{"formula": "CuLaS2", "sg": "P3m1", "xc": "DFT-r2SCAN", "calculated Eg [eV]": 1.83}
{"formula": "Mg2O4Tc", "sg": "Imm2", "xc": "DFT-HSE06", "calculated Eg [eV]": 3.14}
{"formula": "Ni4P4Ti3", "sg": "Pm", "xc": "DFT-r2SCAN", "calculated Eg [eV]": 0.00}
{"formula": "beta-NaFeO2-type MgN2Sn", "xc": "DFT-HSE06", "calculated Eg [eV]": 2.27, "experimental value": "MgN2Sn (alloy, Fm-3m): band gap 2.3 eV"}
{"formula": "Cs2GaO4Tl", "sg": "I-4", "xc": "DFT-HSE06", "calculated Eg [eV]": 2.88}
{"formula": "CuLiMn3Se4", "sg": "P-42m", "xc": "DFT-HSE06", "calculated Eg [eV]": 2.50}
{"formula": "BiFFeMoO6Pb", "sg": "Cc", "xc": "DFT-HSE06", "calculated Eg [eV]": 1.96}
{"formula": "Br6CCs7N", "sg": "Cm", "xc": "DFT-r2SCAN", "calculated Eg [eV]": 5.01}
{"formula": "MoSe5Sn", "sg": "P1", "xc": "r²SCAN+rVV10", "calculated Eg [eV]": 0.35}
{"formula": "BiCrTi5V", "sg": "Amm2", "xc": "DFT-r2SCAN", "calculated Eg [eV]": 0.00}
{"formula": "GaO8SbTi2", "sg": "P2/m", "xc": "r²SCANh", "calculated Eg [eV]": 3.35}
{"formula": "K21Sb16Sm5Th3", "sg": "R3", "xc": "DFT-HSE06", "remark": "4f levels left out", "calculated Eg [eV]": 1.76}